DFT results

GeOSc$_{2}$ (P6$_{3}$/mmc, #194) by MACE-MPA-0 (machine-learned potential) -> volume 15.5 Å³ per atom
AuKSe$_{2}$ (P4/mbm, #127) by HSE06 -> volume 28.7 Å³ per atom; vs measured: volume 27.16 Å³/atom (diffraction)
Na2MgC2O6 (R-3m) by r²SCAN -> volume 10.5 Å³ per atom; vs measured: Na2MgC2O6 (R-3): volume 10.52 Å³/atom (diffraction)
Co$_{2}$NNiZn (P4/mmm, #123) by r2SCAN+rVV10 -> volume 10.3 Å³ per atom
W2V4C5Si (P3m1) by PET-OMat-S (machine-learned potential) -> volume 10.4 Å³ per atom
IrMnNiPt (Pmmm, #47) by r2SCAN+rVV10 -> volume 13.2 Å³ per atom
Ge$_{5}$Se$_{5}$SnTe (P3m1, #156) by GGA-PBEsol -> volume 23.3 Å³ per atom
silica (C2, #5) by PET-OMAD-S (machine-learned potential) -> volume 17.3 Å³ per atom; vs measured: SiO2 (P3221): volume 12.58 Å³/atom (298 K, diffraction)